Calculated properties

When the (0 1 0) La₃Au₂Si₄ surface [C2/m] (4.2 Å thick film) is calculated with DFT-r2SCAN, the work function is 3.53 eV.

When the (0 1 0) Cu₅Sb surface [C2/m] (5.6 Å thick film) is calculated with DFT-HSE06, the work function is 4.49 eV.

We ran SOGGA11 on a neutral rhodium-on-magnesium antisite in MgRh₂PtB [P4/mmm] (supercell size: 30 atoms, reference: pure elements) (remark: doubtful: it includes the strain energy of another functional's geometry) and found that its E_f is 3.22 eV.

We ran DFT-r2SCAN on the (1 1 0) Hg₂STe surface [I4̄2d] (6.6 Å thick film) and found that its conduction band minimum below the vacuum level is 4.33 eV.

We ran DFT-r2SCAN on cubic magnesium germanide and found that its formation energy per atom is -0.35 eV atom⁻¹. Experiment gives it a formation enthalpy of -103 kJ/mol, or -0.355 eV/atom (least negative of the published measurements).

We ran DFT-r2SCAN on P substituting for Sn in ilmenite CdSnO3 [R-3] (1 in 8) and found that its cell length a is 5.427 Å, its unit-cell parameter c is 15.17 Å, its average nearest-neighbor distance at the 6-coordinate dopant site is 1.753 Å and its change in cell volume per atom is -1.602 %.

When a neutral hafnium vacancy defect in HfTaS₂Te₂ [P3m1] (supercell size: 24 atoms, reference: pure elements) is calculated with PET-MAD-S 1.6 (machine-learned potential) (remark: doubtful: it includes the strain energy of another functional's geometry), the E_f is 4.53 eV.

We ran DFT-PBEsol on a neutral gallium-on-chromium antisite in CrGaAl₂ [I4/mmm] (supercell size: 32 atoms, reference: pure elements) and found that its E_f is 1.80 eV.

We ran DFT (LDA) on a neutral H interstitial in Ga6AlBAs8 [Pm] (32-atom cell, from the pure elements) (remark: doubtful: it includes the strain energy of another functional's geometry) and found that its E_f is -0.04 eV.

We ran MS-B86bl on a vanadium-on-molybdenum substitution in strontium molybdate (SrMoO₄) [P2₁/c] (sublattice concentration 1/4) (remark: doubtful: it includes the strain energy of another functional's geometry) and found that its energy of substitution is 0.99 eV.

We ran BEEF-vdW on Sn substituting for As (site 1 of 2) in In3Ga3P4As2 [P1] (1 in 6) (remark: doubtful: it includes the strain energy of another functional's geometry) and found that its energy of substitution is 1.81 eV.

We ran DFT-r2SCAN on a (0 0 1) slab of titanium arsenide (TiAs) [P2₁3] (12.5 Å thick film) and found that its density of states within about 0.4 eV of the Fermi energy is 0.554 states/eV per atom.